crystal; space group; case; theory; remark; result; experimental value
TiZrO4; R-3m; -; DFT-HSE06; -; theoretical band-gap energy 3.0 eV; TiZrO4 (alloy, Pbcn): band gap = 3.65 eV (diffuse reflectance at room temperature)
SrZrSe3; P6_3/mmc; pressure: 1.5 GPa; RPBE; doubtful; DOS near EF (about ±0.2 eV) 0.215 states/eV per atom; -
Tl2Ge2Cl3Br3; P-4m2; -; PET-OMAD-S (machine-learned potential); -; ΔEf -0.8 eV atom⁻¹; -
In2PSb; R3m; -; SevenNet-l3i5 (machine-learned potential); without LO-TO splitting; ω_max(Γ) 296 cm⁻¹; -